Ta$_{4}$Pt$_{2}$CoNiCu$_{4}$Al$_{4}$ [I$\bar{4}$2m]
functional: DFT (LDA)
remark: doubtful: it includes the strain energy of another functional's geometry
mixing energy relative to Ta$_{2}$PtNiCu$_{2}$Al$_{2}$ and Ta$_{2}$PtCoCu$_{2}$Al$_{2}$ in the P$\bar{4}$m2 structure: -0.452 meV atom⁻¹

Nb$_{5}$Sn [Cmmm]
functional: MACE-MPA-0 (machine-learned potential)
volume: 18.7 Å^3/atom

Ga4TeSe3 [Pmn21], S substituting for Te, 1 in 4
functional: r²SCAN+D3(BJ)
energy of substitution: -0.89 eV

AgAuPdSn [F$\bar{4}$3m]
functional: PET-OMat-S (machine-learned potential)
Hill-averaged shear modulus G$_{H}$: 14.46 GPa
Young's modulus E in the Hill approximation: 41.45 GPa
elastic constant C$_{11}$: 105.9 GPa
elastic constant C$_{12}$: 101.4 GPa
elastic constant C$_{44}$: 38.16 GPa
isotropic Poisson ratio (VRH): 0.433

Y$_{4}$AuCu$_{2}$Zn [R$\bar{3}$m], Cd substitutional on Au, 1 in 4
functional: DFT-r2SCAN
cell length a: 4.990 Å
lattice constant c: 24.52 Å
average bond length at the dopant site (8 nearest neighbors): 3.122 Å
per-atom volume change ΔV/V$_{0}$: 0.809 %

BaZn$_{2}$Al$_{2}$Ga$_{3}$ [Cm]
functional: DFT-PBEsol
heat of formation: -0.22 eV/atom

KMgAgS2 [P2/c], neutral S vacancy, 40-atom cell, from the pure elements
functional: DFT-HSE06
formation energy: 3.03 eV

ordered CdS$_{0.25}$Se$_{0.75}$(010) surface [C2/m], 9.8 Å film
functional: r²SCAN+SOC
work function Φ: 5.05 eV

BaCa$_{2}$ScTi$_{2}$O$_{9}$ [P$\bar{3}$m1]
functional: DFT-PBEsol
volume: 12.3 Å^3/atom

ordered Zr$_{0.75}$Ti$_{0.25}$Rh(110) surface [P4/mmm], 11.0 Å film
functional: DFT-r2SCAN
average nearest-neighbor distance: 2.694 Å
slab thickness d between the centres of the outermost atoms: 9.391 Å
min. internuclear distance: 2.506 Å

SrZnO2 [P3121], (10-10) surface, 11.4 Å film
functional: DFT-r2SCAN
CBM depth below vacuum: 2.06 eV

KNaGe2As2, (11-20) film, about 8 Å thick, with Ag for the outermost Na
functional: DFT-r2SCAN
remark: doubtful: the cells may differ in a second way, such as a distortion that only some of them made, so their differences needn't come from the stated change
valence band maximum below the vacuum level: 3.48 eV

Ti$_{2}$Pt$_{3}$Cu$_{3}$(10$\bar{1}$0) surface [R32], 4.0 Å film
functional: HSE12s
calculated bandgap energy: 0.00 eV

α-quartz SiO$_{2}$ [P3$_{2}$21]
functional: DFT (LDA)
volume: 12.2 Å^3/atom
observed: volume 12.56 Å³/atom (298 K, diffraction)

ordered W$_{0.5}$Mo$_{0.5}$O$_{3}$ [Pm]
functional: rev-vdW-DF2
calculated widest DOS gap near the Fermi level E$_{F}$: 1.367 eV
calculated energy separation between the highest filled and lowest empty states: 1.367 eV

CaThI$_{6}$ [C2/m], sheet, 1 layer
functional: HSE06+D3(BJ)
CBM depth below vacuum: 3.36 eV